Computed values

Crystal  Symmetry  System  Functional  Mean atomic volume [Å3/atom]  lab value
PbF₄  I4̄3m  at 2 GPa  HSE06+D3(BJ)  13.2  PbF4 (I4/mmm) at ambient pressure: volume = 14.48 Å³/atom (diffraction)